NiPtF2 (space group R-3m), (0001) biaxial strain, ε_∥ = +3.6%, ε_⊥ = 0 / DFT (LDA) / net spin moment 0.49 μB per atom
ZnIr4Co (space group P4/mmm) / DFT-PBEsol / net spin moment 0.21 μB per atom
Ni3Pt2 (space group Immm) / BEEF-vdW (remark: doubtful) / net spin moment 0.54 μB per atom
Co3Mo (space group P-6m2) / DFT-HSE06 / net spin moment 1.32 μB per atom
AlFe3N4 (space group R3m), -1.2% isotropic strain within the (0001) plane / DFT (LDA) (remark: doubtful) / net spin moment 0.00 μB per atom
SnCo4Nb8Sb3 (space group Cm), same cell size and shape as Hf8Co4SnSb3 / DFT-HSE06 / net spin moment 0.52 μB per atom
ZnMn (space group P4/mmm) / DFT-PBEsol / net spin moment 1.39 μB per atom
Al5NiMn4 (space group P4/mmm) / DFT-PBEsol / net spin moment 0.87 μB per atom; vs experimental value: Ni0.2Mn0.8Al (alloy, Pm-3m): saturation moment per atom 0.62 μB (4 K, vibrating sample magnetometry)
RhIrFe6Ti8 (space group I4/mmm) / DFT (LDA) / net spin moment 0.05 μB per atom
TaVSi6C8 (space group Pm) / TM / net spin moment 0.06 μB per atom
PtCoLaSi2 (space group P4/nmm) / DFT-PBEsol / net spin moment 0.08 μB per atom
Ni6Pd (space group R-3m) / DFT-r2SCAN / net spin moment 0.68 μB per atom